First-principles data

With DFT-r2SCAN, we obtain for Ga substituting for Be in NaBeSb (space group P63/mmc) (under -1.6% of biaxial strain in the (0001) plane, 1 in 8) a largest spin moment on one atom of 0.142 μB.
Calculations on Pb2SSe (space group Pm) with DFT-PBE yield a lattice constant a of 4.346 Å, a lattice constant b of 4.321 Å, a lattice constant c of 6.134 Å and a β of the conventional cell of 90.41 °.
With DFT-PBEsol, we obtain for a neutral vacancy on the Ta sublattice (V_Ta) in Ti2TaAl5 (space group P4/mmm) (32-atom supercell) a density of states within about 0.4 eV of the Fermi level of 0.596 states/eV per atom.
Calculations on PbSnSSe (space group R3m) with DFT-PBEsol yield a lowest optical phonon at the zone centre (negative if imaginary) of 43.70 cm⁻¹.
With DFT (LDA), we obtain for I substituting for Se (next to 3 Nb) in ScNbS2Se2 (space group P3m1) (1 in 8) a density of states within about 0.4 eV of the Fermi level of 0.565 states/eV per atom.
With GLLB-SC, we obtain for a free-standing 2D crystal of bismuth tribromide (space group C2/m) (layer count 1) a hole mass (harmonic mean over directions) of 2.854 m_e.
Calculations on a Nb dopant on a Mo site (Nb_Mo) (site 2 of 2) in WMo3N4 (space group P-3m1) (on 1 of 12 sublattice sites) with DFT-PBEsol yield a density of states within about 0.4 eV of the Fermi level of 0.377 states/eV per atom.
With PBE+D3(BJ), we obtain for a sheet of Ga2TeSe (space group R3m) (3 layers) (remark: doubtful) an electron affinity of 4.84 eV.
As measured, bulk KCl (Fm-3m) has a band gap of 8.7 eV. With DFT-PBEsol, we obtain for the (001) surface of rock-salt KCl (space group Fm-3m) (9.4 Å film) a calculated smallest direct gap of 5.011 eV.
Calculations on an O dopant on a N site (O_N) in Mn2Co2N (space group Cmmm) (on 1 of 5 sublattice sites) with DFT (LDA) yield a density of states within about 0.4 eV of the Fermi level of 1.002 states/eV per atom, a spin polarisation near the Fermi level of 14.82 %, a net spin moment of the cell of 32.92 μB and a largest spin moment on one atom of 2.426 μB.
With PBE+D3(BJ), we obtain for a sheet of TaSnTe4 (space group P2/m) (1 layer) (remark: doubtful: the k-mesh, or the interpolation on it, may be too coarse) a density of states within about 0.2 eV of the Fermi level of 0.260 states/eV per atom.
With PBEsol+D3, we obtain for the (11-20) surface of KO3Br (space group R3m) (14.8 Å thick) (remark: doubtful: it includes the strain energy of another functional's geometry) a surface energy of 0.38 J/m2.
With SevenNet-l3i5 (machine-learned potential), we obtain for a neutral Li vacancy in LiAuS (space group Fddd) (24-atom cell, from the pure elements) a formation energy of 2.12 eV.
Calculations on a free-standing 2D crystal of Sn2Ge2Se3Te (space group Pm) (layer count 1) with optB88-vdW yield a hole mass (harmonic mean over directions) of 0.154 m_e.
Calculations on the (010) surface of Ti2N2O (space group Cmc21) (12.0 Å thick) with MACE-MPA-0+D3(BJ) (machine-learned potential) yield a surface energy of 1.48 J/m2.
Calculations on the (100) surface of LiAl3 (space group I4/mmm) (6.1 Å film) with PW91 yield a density of states within about 0.2 eV of the Fermi level of 0.347 states/eV per atom.
With DFT (LDA), we obtain for the (11-20) surface of In2CTe (space group R3m) (7.9 Å thick) an ionization energy of 5.08 eV.
With DFT-PBE, we obtain for BaSrPt10 (space group P6/mmm) a volume of 19.4 Å³/atom.
Experimentally, YNi2B2C (I4/mmm) has a = 3.526 Å (diffraction). Calculations on yttrium nickel borocarbide (space group I4/mmm) with DFT-PBE yield a lattice constant a of 3.545 Å, a lattice constant c of 10.40 Å, a density of 6.095 g/cm³, a mean distance to the nearest neighbour of 1.862 Å and a shortest distance between two atoms of 1.495 Å.
Calculations on the (11-20) surface of strontium subnitride (space group R-3m) (3.8 Å thick) with DFT-PBEsol yield a work function of 1.86 eV.
With DFT-PBE, we obtain for the (001) surface of HfZr2N3 (space group Immm) (4.9 Å film) a mean distance to the nearest neighbour of 2.218 Å, a distance between the film's outermost nuclei of 3.055 Å and a shortest distance between two atoms of 2.210 Å.
With HSE06+D3(BJ), we obtain for the (11-20) surface of Cd2PCl (space group R3m) (10.8 Å thick) an ionization energy of 5.34 eV.
With DFT-PBE, we obtain for VOTe (space group Cmmm) a calculated band gap of 0.00 eV.
Experiment gives Ag (P63/mmc) a volume of 18.04 Å³/atom (diffraction). With DFT-r2SCAN, we obtain for 4H hexagonal elemental silver a volume of 17.3 Å³/atom.
With HSEsol, we obtain for Sn substituting for Bi in a sheet of BiSbTe3 (1 in 4) (remark: doubtful) a calculated widest gap near the Fermi level of 0.647 eV, a net spin moment of the cell of 0.500 μB and a largest spin moment on one atom of 0.067 μB.
With DFT-PBEsol, we obtain for a neutral Mo vacancy (site 3 of 3) in TiMoN2 (space group C2/m) (32-atom cell) a mean outward shift of the defect site's first shell of neighbours of 0.047 Å and a largest shift of a host atom of 0.160 Å.
Calculations on cadmium metastannate (space group C2/m) with PW91 (remark: doubtful: it includes the strain energy of another functional's geometry) yield a formation energy of -1.40 eV/atom.
With DFT-PBE, we obtain for an Ag dopant on a Zn site (Ag_Zn) (site 1 of 2) in Zn2HfSnO6 (space group R3) (Ag doping level: 12.5%) a lattice constant a of 5.360 Å, a lattice constant c of 14.43 Å, a mean distance from the doped site to its 3 nearest neighbours of 2.221 Å and a change in volume per atom of 1.226 %.
With DFT-PBEsol, we obtain for Mo2CrWB16 (space group P-1) a density of states within about 0.4 eV of the Fermi level of 0.112 states/eV per atom and an energy of mixing from MoCrB8 and MoWB8 in the C2/m structure of 6.033 meV/atom.
With DFT-HSE06, we obtain for the (010) surface of HfSnO4 (space group Cmmm) (6.9 Å thick) an electron affinity of 4.54 eV.
With HSE06@PBE, we obtain for the (11-20) surface of wurtzite SiGe (H-terminated 9.8 Å slab) an ionization energy of 4.91 eV.
Calculations on the (10-10) surface of Na2MgSn (space group P63/mmc) (13.0 Å film) with DFT-PBEsol yield a work function of 3.29 eV.